Computed values

Q: What does HSE06 give for MnTiF6 [Fm-3m]?
A: The calculated band gap is 3.4 eV.

Task: estimate the CHGNet 0.3.0 (machine-learned potential) result for RhCo$_3$ [P-6m2] (uniaxial strain ε = +0.5% along [0001]).
Answer: volume 12 Å³/atom

Task: estimate the rev-vdW-DF2 result for ordered SbGaS$_{0.5}$Se$_{2.5}$ [Cm] (uniaxial strain ε = +1.5% along [001]).
Answer: energy relative to the unstrained cell 0.918 meV/atom and uniaxial stress, positive in tension 0.870 GPa

Task: estimate the HSE06 result for UFeS3 [Cmcm] (+1.6% uniaxial strain along [001]).
Answer: net magnetic moment 0.4 μB/atom

Q: What does r²SCAN give for LiTlTiF6 [P312, #149] (-1.5% biaxial strain in the (0001) plane)?
A: The energy relative to the unstrained cell is 1.656 meV/atom and the mean in-plane stress, positive in tension is -0.940 GPa.

Q: What does r²SCAN give for RaCrS$_2$ [P4/nmm] (biaxial ε$_∥$ = +3%, (001) plane)?
A: The density of states within about 0.2 eV of the Fermi level is 0.226 states/eV per atom, the spin polarisation near the Fermi level is 100 %, the largest spin moment on one atom is 3.545 μB, the orbital moment of the most magnetic element is -0.022 μB, the energy relative to the unstrained cell is 20.10 meV/atom and the mean in-plane stress, positive in tension is 3.918 GPa.

Q: What does PBEsol give for Cu2SO3 [P21/c]?
A: The mean electron effective mass is 1.70 m_e.

Q: What does HISS give for Mn4Si7 [P-4c2] (-0.8% uniaxial strain along [001])?
A: The mean electron effective mass is 1.31 m_e.

Q: What does PBEsol give for LaPd$_3$ [P6$_3$/mmc]?
A: The lowest optical phonon at the zone centre (negative if imaginary) is 57.13 cm⁻¹.

Task: estimate the r²SCAN result for InB$_2$Sb$_3$ [Imm2].
Answer: density of states within about 0.2 eV of the Fermi level 0.054 states/eV per atom

Q: What does HSE06 give for In$_4$SnSb$_2$Se [Aem2]?
A: The calculated band gap is 0.0 eV.

Measurements on C10H5F5Fe (P21/m) find a volume of 10.81 Å³/atom (100 K, diffraction).
Q: What does rVV10 give for C$_{10}$H$_5$F$_5$Fe [P2$_1$/m]?
A: The volume is 10 Å³/atom.

Task: estimate the optB88-vdW result for hexagonal Ni$_2$In [P6$_3$/mmc] (remark: doubtful: it includes the strain energy of another functional's geometry).
Answer: formation energy 0.1 eV/atom

Q: What does WC give for a sheet of InGa2TeSe2 (remark: doubtful)?
A: The ionization energy is 5.2 eV.

Q: What does revPBE0 give for Cs4IrS4 [C2/m] (+1.5% uniaxial strain along [100]) (remark: not the ground state)?
A: The net magnetic moment is 0.3 μB/atom.

Q: What does rev-vdW-DF2 give for Pb$_2$SeBr$_2$ [R-3m] (uniaxial strain ε = -1.2% along [1-100])?
A: The mean electron effective mass is 0.26 m_e.

Task: estimate the BLYP+SOC result for CoCu$_2$ [P-3m1].
Answer: net magnetic moment 0.5 μB/atom

Q: What does HSE06 give for YLu$_2$Au$_3$ [P4/mmm]?
A: The calculated band gap is 0.0 eV.

Task: estimate the BEEF-vdW result for FeAlO4 [P21/c] (on the lattice of RuAlO4).
Answer: calculated band gap 0.0 eV

Task: estimate the r²SCAN result for Cu$_2$InBi$_2$ [P2$_1$/m] (remark: doubtful).
Answer: density of states within about 0.2 eV of the Fermi level 0.348 states/eV per atom

Task: estimate the HSE06+D3 result for C$_6$H$_7$FO$_3$ [P1] (at a pressure of 1 GPa).
Answer: longest distance from C to its first shell of neighbours 1.089 Å and change in volume -5.430 %

Q: What does PET-OMat-S (machine-learned potential) give for LaCuGe [P6$_3$/mmc]?
A: The volume is 22 Å³/atom.

Q: What does PBEsol give for ordered Sr$_{0.5}$Ca$_{0.5}$PdO$_3$ [Amm2] (uniaxial strain ε = -0.8% along [010])?
A: The volume is 12 Å³/atom.

Q: What does PBEsol give for Mg$_2$MnSe$_3$ [Imm2]?
A: The net magnetic moment is 0.8 μB/atom.